Calculated properties

We ran HSE on Co2VSi2 (I4/mmm) (on the lattice of Co2ZrSi2) and found that its magnetic moment is 0.60 μB/atom.
When AlMn2Pt (P4/mmm) is calculated with AM05 (remark: not the ground state), the magnetic moment is 1.27 μB/atom.
We ran LAK on F6RaV (R-3m) and found that its magnetic moment is 0.12 μB/atom.
When Heusler MnCo2Si (Fm-3m) (+2% biaxial strain in the (111) plane, other dimensions held) is calculated with r²SCAN, the magnetic moment is 1.25 μB/atom. Measurements on unstrained MnCo2Si (L2_1 Heusler, Fm-3m) find a saturation moment per atom of 1.23 μB.
When FeIr8 (I4/mmm) is calculated with GGA-PBEsol, the magnetic moment is 0.15 μB/atom.
We ran HSE on BaFeO6ScSr (F-43m) (on the lattice of BaSrScTiO6) and found that its magnetic moment is 0.30 μB/atom.
When CFe6N2 (P-31m) (at 15 GPa) is calculated with vdW-DF-cx, the magnetic moment is 0.84 μB/atom.
We ran HSE on MnNa2Se4Sn (I-4) (-1.2% uniaxial strain along [001]) and found that its magnetic moment is 0.00 μB/atom.
When Fe3N2 (I4/mmm) (spins alternating (100) planes) is calculated with GGA-PBEsol, the magnetic moment is 0.00 μB/atom.
When manganese diselenide (P-3m1) is calculated with HSE, the magnetic moment is 1.00 μB/atom. Measurements on MnSe2 (P-3m1) find a saturation moment per atom of 1.3 μB (monolayer, film, approximate, MBE-grown on GaSe-seeded GaAs).
We ran MGGAC on AgEuFSe (P4/nmm) and found that its magnetic moment is 1.75 μB/atom.
We ran GGA-PBEsol on TaCo2Al (Fm-3m) (-2% biaxial strain in the (110) plane) and found that its magnetic moment is 0.46 μB/atom. Measurements on unstrained TaCo2Al (L2_1, Fm-3m) find a saturation moment per atom of 0.375 μB.
We ran rev-vdW-DF2+SOC on Cu2Sb-type manganese aluminum germanide (-0.5% uniaxial strain along [100]) and found that its magnetic moment is 0.58 μB/atom. In experiments on unstrained MnAlGe (Cu2Sb type, P4/nmm), the saturation moment per atom is 0.567 μB.
We ran r²SCAN on Ti2Ir2Co2ZnAl (P-4m2) and found that its magnetic moment is 0.13 μB/atom.
We ran MGGAC on GdInNi4 (F-43m) (on the lattice of UNi4In) and found that its magnetic moment is 1.10 μB/atom. Experiment gives unstrained GdInNi4 (F-43m) a saturation moment per atom of 1.15 μB (powder, 2 K, SQUID magnetometry).
When Fe6Ni2PdPt (P4mm) is calculated with HSE, the magnetic moment is 2.15 μB/atom.
We ran GGA-PBEsol on Fe3In2Ti (P4/mmm) (remark: doubtful) and found that its magnetic moment is 0.67 μB/atom.
When Br4Fe (I-42m) is calculated with rVV10, the magnetic moment is 0.80 μB/atom.
When Se7TeV2Zr2 (Pm) (on the lattice of Hf2Zr2Se7Te) is calculated with vdW-DF, the magnetic moment is 0.19 μB/atom.
When CoSi2WZr (I-4m2) (+1.5% biaxial strain in the (001) plane) is calculated with r²SCAN, the magnetic moment is 0.39 μB/atom.
We ran r²SCAN on TaCo2 (Fd-3m) (spins alternating (001) planes) and found that its magnetic moment is 0.00 μB/atom.
We ran r²SCAN on Co2MnNi (I-4m2) and found that its magnetic moment is 1.95 μB/atom.
We ran r²SCAN on Cs2MnCl5Br (I4mm) (spins up-up-down) and found that its magnetic moment is 0.11 μB/atom.
We ran r²SCAN on PuAl3 (R-3m) (+3.6% uniaxial strain along [11-20]) (remark: not the ground state) and found that its magnetic moment is 1.31 μB/atom.
When Ca3Mn2O7 (I4/mmm) is calculated with DFT-LDA (remark: not the ground state), the magnetic moment is 0.50 μB/atom.
We ran HSE on Ca2NiO4 (I4/mmm) (spins ferromagnetic) (remark: doubtful: the run may have ended in a false, metastable or unconverged electronic or spin state) and found that its magnetic moment is 0.00 μB/atom.
We ran DFT-LDA on rhenium hexachloride (P-31m) and found that its magnetic moment is 0.00 μB/atom.
When AlNb2O8V (Cm) (spins alternating (010) planes) is calculated with TM, the magnetic moment is 0.00 μB/atom.
When GeO4V (I-4) is calculated with r²SCAN, the magnetic moment is 0.17 μB/atom.
We ran r²SCAN on fluorite-type americium dioxide (+2.25% biaxial strain in the (001) plane) and found that its magnetic moment is 1.67 μB/atom.
We ran GGA-PBEsol on Cl5CuFr2 (P4/mmm) (+1.5% biaxial strain in the (001) plane, other dimensions held) (remark: doubtful: the k-mesh, or the interpolation on it, may be too coarse) and found that its magnetic moment is 0.09 μB/atom.
We ran HSE on Fe9Mn3NiPt2 (Cm) and found that its magnetic moment is 2.57 μB/atom.